Computed values

Within PBEsol, polar orthorhombic (Pca21) Hf0.5Zr0.5O2 ((001) film at -1% biaxial strain, one quasi-random Hf16Zr16O64 cell) (remark: not checked against measurements) is found to have a unit-cell edge length a of 5.190 angstrom, a b lattice parameter of 4.984 angstrom and a unit-cell edge c of 5.090 angstrom.
Within r²SCAN, lutetium-doped zinc blende AlN, 4.17 at.% on the cation sublattice (fully relaxed, single Al₄₆Lu₂N₄₈ SQS) (remark: not checked against measurements) is found to have a unit-cell edge length a of 4.401 angstrom.
Measurements on Hf2Au (I4/mmm) find a = 3.231, c = 11.606 Å (X-ray powder diffraction). Hf2Au (I4/mmm) was studied in PBEsol, where its lattice parameter along the a axis equals 3.210 angstrom and its unit-cell edge length c equals 11.551 angstrom.
h-BN-like GaN with 33.3% Er substitution on the cation sublattice, layers constrained to be planar (fully relaxed, single Ga₃₂Er₁₆N₄₈ SQS) was studied in r2SCAN+rVV10 (remark: not checked against measurements), where its unit-cell edge length a equals 3.525 angstrom and its unit-cell edge c equals 4.762 angstrom.
polar orthorhombic (Pca21) ZrO₂ with Sc on 6.25% of the cation sites and V on 6.25% of the cation sites (fully relaxed, single Zr₂₈Sc₂V₂O₆₄ SQS) was studied in HSE06 (remark: not checked against measurements; the polar phase is strongly distorted), where its unit-cell edge length a equals 5.313 angstrom, its b lattice parameter equals 5.034 angstrom and its unit-cell edge c equals 5.076 angstrom.
In experiments on NiSi (Pnma), a = 5.175, b = 3.332, c = 5.609 Å (diffraction, on the paper's own axes). MnP-type nickel monosilicide (Pnma, No. 62) was studied in RPBE, where its lattice parameter along the a axis equals 5.2142 angstrom, its b lattice parameter equals 3.3772 angstrom and its unit-cell edge length c equals 5.6696 angstrom.
Mg-doped wurtzite ZnO with Mg on 50% of cation sites (film orientation (0001), +3% biaxial strain, Zn₂₄Mg₂₄O₄₈ simulation cell, one quasi-random structure) was studied in r²SCAN (remark: not checked against measurements), where its unit-cell edge length a equals 3.352 angstrom and its unit-cell edge c equals 4.932 angstrom.
Experimentally, TiGa3 (I4/mmm) has a = 3.79 Å (TiAl3 type (DO22)). D022-TiGa₃ was studied in PBEsol, where its lattice parameter along the a axis equals 3.7466 angstrom and its unit-cell edge length c equals 8.6763 angstrom.
Within PBEsol, a periodic stack of TiO₂ and HfO₂ (100) layers sharing one rutile lattice (cation planes per layer: 1/3, stress: 0, space group: P2, axes: ideal rutile) (remark: not checked against measurements) is found to have a unit-cell edge length a of 4.766 angstrom, a b-axis lattice constant of 4.764 angstrom, a cell parameter along the c axis of 3.179 angstrom, a formula-unit volume of 36.09 Å3 and a maximum deviation of the cell angles from 90° of 0.9 deg.
layered hexagonal GaN alloyed with Sr and Sn (8.33% and 8.33% of the cation sublattice, respectively), flat layers imposed (fully relaxed, single Ga₄₀Sr₄Sn₄N₄₈ SQS) was studied in LDA (remark: not checked against measurements), where its unit-cell edge length a equals 3.394 angstrom and its unit-cell edge c equals 4.697 angstrom.
rocksalt-structured Al₀.₇₅Sc₀.₂₅N with 2.08% of its cation sites taken by Zn and 2.08% by Si (fully relaxed, single Al₃₄Sc₁₂SiZnN₄₈ SQS) was studied in LDA (remark: not checked against measurements), where its unit-cell edge length a equals 4.138 angstrom.
HfO₂ (polar orthorhombic Pca2₁) doped with Mg on 3.12% of the cation sublattice and charge-balanced by vacancies on 1.56% of O sites (film orientation (001), -3% biaxial strain, Hf₃₁MgO₆₃ simulation cell, one quasi-random structure) was studied in PBEsol (remark: not checked against measurements), where its unit-cell edge length a equals 5.064 angstrom, its b lattice parameter equals 4.865 angstrom and its unit-cell edge c equals 5.159 angstrom.
Within r²SCAN, a random zinc-blende InP0.5As0.5 alloy is found to have a unit-cell edge length a of 6.007 angstrom, a mean As-In bond distance of 2.634 angstrom and a mean In-P bond distance of 2.569 angstrom.
Within PBEsol, the polar Pca2₁ phase of Hf₀.₅Zr₀.₅O₂ with 12.5 cat.% Ce (film orientation (001), 0% biaxial strain, Hf₁₄Zr₁₄Ce₄O₆₄ simulation cell, one quasi-random structure) (remark: not checked against measurements) is found to have a unit-cell edge length a of 5.277 angstrom, a b lattice parameter of 5.087 angstrom and a unit-cell edge c of 5.116 angstrom.
Within PBEsol, orthorhombic HfO₂ (Pca21, No. 29) with 12.5% of its cations replaced by Y, one (001) cation plane being filled before the adjacent one is started, and 3.12% of its O sites left vacant to balance the charge (fully relaxed Hf₂₈Y₄O₆₂ supercell) (remark: not checked against measurements; a more distorted form of the stress-free polar phase is lower) is found to have a unit-cell edge length a of 5.229 angstrom, a b lattice parameter of 5.064 angstrom and a unit-cell edge c of 5.093 angstrom.
Within PBEsol, layered hexagonal (held flat) AlN with Zn on 33.3% of the cation sites and Ta on 16.7% of the cation sites (stress-free, one quasi-random Al24Zn16Ta8N48 cell) (remark: not checked against measurements) is found to have a unit-cell edge length a of 3.383 angstrom and a unit-cell edge c of 4.398 angstrom.
zinc blende AlN with Mg on 12.5% of the cation sites and Mo on 4.17% of the cation sites (stress-free, one quasi-random Al40Mg6Mo2N48 cell) was studied in r2SCAN+rVV10 (remark: not checked against measurements), where its unit-cell edge length a equals 4.424 angstrom.
Within r2SCAN+rVV10, Sc-doped wurtzite GaN with Sc on 16.7% of cation sites (film orientation (0001), -1% biaxial strain, Ga₄₀Sc₈N₄₈ simulation cell, one quasi-random structure) (remark: not checked against measurements) is found to have a unit-cell edge length a of 3.203 angstrom and a unit-cell edge c of 5.234 angstrom.
Within r2SCAN+rVV10, La-doped wurtzite AlN with La on 8.33% of cation sites, confined to alternate (0001) planes (fully relaxed Al₄₄La₄N₄₈ supercell) (remark: not checked against measurements) is found to have a unit-cell edge length a of 3.174 angstrom and a unit-cell edge c of 5.093 angstrom.
wurtzite Al0.67Sc0.33N with Ga on 8.33% of the cation sites ((0001) film at -3% biaxial strain, one quasi-random Al28Sc16Ga4N48 cell) was studied in PBEsol (remark: not checked against measurements), where its unit-cell edge length a equals 3.173 angstrom and its unit-cell edge c equals 5.188 angstrom.
Within r2SCAN+rVV10, Zn/O co-substituted zinc-blende Al₀.₇₅Sc₀.₂₅N with cation-site Zn and anion-site O fractions of 2.08% and 2.08% respectively (fully relaxed, single Al₃₅Sc₁₂ZnN₄₇O SQS) (remark: not checked against measurements) is found to have a unit-cell edge length a of 4.492 angstrom.
Within LDA, polar orthorhombic (Pca2_1) Hf₀.₅Zr₀.₅O₂, Ge on 6.25% of cation sites, uncompensated O vacancies on 1.56% of O sites (fully relaxed, single Hf₁₅Zr₁₅Ge₂O₆₃ SQS) (remark: not checked against measurements) is found to have a unit-cell edge length a of 5.209 angstrom, a b lattice parameter of 4.982 angstrom and a unit-cell edge c of 5.018 angstrom.
h-BN-like AlN with 16.7% La substitution on the cation sublattice, layers constrained to be planar (epitaxial constraint: wurtzite-phase (0001), biaxial strain +1%, single quasirandom configuration, Al₄₀La₈N₄₈) was studied in LDA (remark: not checked against measurements), where its unit-cell edge length a equals 3.257 angstrom and its unit-cell edge c equals 4.889 angstrom.
Within r²SCAN, layered hexagonal AlN alloyed with Ca and Si (8.33% and 8.33% of the cation sublattice, respectively), flat layers imposed (epitaxial constraint: wurtzite-phase (0001), biaxial strain -3%, single quasirandom configuration, Al₄₀Ca₄Si₄N₄₈) (remark: not checked against measurements) is found to have a unit-cell edge length a of 3.050 angstrom and a unit-cell edge c of 5.524 angstrom.